DFT results

compound, symmetry, system, functional, remark, result, observed
As, -, "sheet, +1% uniaxial strain in its plane, at right angles to a shortest lattice vector", HSE06 hybrid DFT, -, theoretical minimum direct band gap 0.809 eV, -
GeAsO3, Fm-3m, -, SevenNet-l3i5 (machine-learned potential), -, formation energy -0.65 eV atom⁻¹, -
In3GaN4, Pm, -, GFN1-xTB (tight binding), -, Voigt–Reuss–Hill shear modulus 33.25 GPa; polycrystalline Young's modulus (Hill) 87.83 GPa; Poisson's ratio (Voigt–Reuss–Hill average) 0.321; empirically estimated Vickers hardness 5.020 GPa; isotropic aggregate V_P 4.561 km s⁻¹; polycrystalline shear wave velocity 2.342 km s⁻¹, -
Ba2AlTaO6, P4/mmm, -, RPBE, doubtful, hole effective mass (harmonic mean over directions) 1.369 m0, -
Sc2InN3, C2/m, uniaxial strain ε = -1.5% along [001], DFT (PBEsol), -, cell length a 16.64 Å; cell parameter along the b axis 3.224 Å; c-axis lattice parameter 5.477 Å; volumetric mass density 5.899 g/cc; mean nearest-neighbour (NN) spacing 2.224 Å; smallest first-neighbour distance of indium 2.276 Å, -
Ni4GeSi3, P21, "biaxial ε_∥ = -1.5%, (001) plane", GFN1-xTB (tight binding), doubtful: it relaxed to a cell whose proportions differ from the given one's by over 8%, strain energy 2.046 meV per atom; mean in-plane stress (negative in compression) -1.394 GPa, -
ZrTiSi2, Pmc21, "uniaxial strain ∥ [001]: +1%, transverse dimensions constant", DFT (PBEsol), -, D(E) averaged from about 0.2 eV below to about 0.2 eV above E_F 0.299 states/eV per atom; strain energy 1.062 meV per atom; uniaxial normal stress (compression negative) 2.267 GPa, -
Sn3GeO8, C2/m, "+3% biaxial strain in (001), no Poisson relaxation", DFT (PBEsol), -, mean nearest-neighbour (NN) spacing 2.010 Å; smallest first-neighbour distance of tin 2.067 Å; longest center-to-vertex distance in the Sn coordination polyhedron 2.130 Å, -
Ni2AgSn, Fm-3m, -, PET-OMat-S (machine-learned potential), without LO-TO splitting, highest optical phonon frequency at Γ 198 cm-1, -
In2PAs, R3m, -, DFT (PBE), -, atomic volume 28.0 Å3/atom, -
InAuO, P-42m, at p = 4 GPa, DFT (PBEsol), -, D(E) averaged from about 0.4 eV below to about 0.4 eV above E_F 0.215 states/eV per atom, -
fluorite-type SrCl2, Fm-3m, -, DFT (PBE), -, cell length a 7.043 Å; volumetric mass density 3.013 g/cc; mean nearest-neighbour (NN) spacing 3.050 Å; smallest first-neighbour distance of strontium 3.050 Å; longest center-to-vertex distance in the Sr coordination polyhedron 3.050 Å, "a = 6.98 Å (C1 (fluorite or antifluorite type)), density = 3.052 g/cm³ (fluorite, 300 K, X-ray density)"
ZrNbCN, R3m, uniaxial strain ε = +2% along [11-20], DFT (PBEsol), -, D(E) averaged from about 0.2 eV below to about 0.2 eV above E_F 0.335 states/eV per atom; average Fermi velocity 6.645 10⁵ m/s; strain energy 5.670 meV per atom; uniaxial normal stress (compression negative) 8.037 GPa, -
WMoB2, I-4m2, -, DFT (PBEsol), -, cell length a 3.113 Å; c-axis lattice parameter 16.89 Å; volumetric mass density 12.23 g/cc; mean nearest-neighbour (NN) spacing 2.091 Å, -
Ru3PtNiSi5, P4mm, -, DFT (PBE), doubtful, D(E) averaged from about 0.2 eV below to about 0.2 eV above E_F 0.259 states/eV per atom, -
C54 TiGe2, Fddd, -, DFT (PBE), doubtful, density of states at the Fermi level 0.369 states/eV per atom, -
CsKClI, R3m, -, WC, doubtful: it includes the strain energy of another functional's geometry, formation energy -1.81 eV atom⁻¹, -
Sr2AlNbO6, P4/mmm, -, DFT (PBE), doubtful, CBM effective mass 0.39 m0, -
MnSe, P63/mmc, "biaxial ε_∥ = +3.6%, (11-20) plane", DFT (PBEsol), not the ground state, cell length a 3.842 Å; c-axis lattice parameter 5.873 Å; volumetric mass density 6.114 g/cc; mean nearest-neighbour (NN) spacing 2.609 Å; smallest first-neighbour distance of selenium 2.609 Å; longest center-to-vertex distance in the Se coordination polyhedron 2.679 Å, "unstrained MnSe (NiAs type, P63/mmc): a = 3.87, c = 6.3 Å (powder, 4.2 K, neutron diffraction); unstrained MnSe (cubic, Fm-3m): density = 5.35 g/cm³"
Mg3ZnO4, Cmmm, "uniaxial strain ∥ [010]: -2.4%, transverse dimensions constant", HSE06@PBE, -, theoretical bandgap 5.17 eV, -
HfN, P63mc, -, vdW-DF-cx, -, atomic volume 14.5 Å3/atom, HfN (Fm-3m): volume = 11.53 Å³/atom (diffraction)
Mn3Cu3ZnAl5, P4mm, -1.6% uniaxial strain along [100], PET-OMat-S (machine-learned potential), -, atomic volume 13.1 Å3/atom, -
Si6C5Ge, P3m1, -, DFT-LDA, "doubtful: the average over energy may be far from the value at the Fermi level itself, and can even change the other way", D(E) averaged from about 0.4 eV below to about 0.4 eV above E_F 0.148 states/eV per atom, -
InBPSb, R3m, -, PBE+D3(BJ), without LO-TO splitting, highest optical phonon frequency at Γ 685 cm-1, -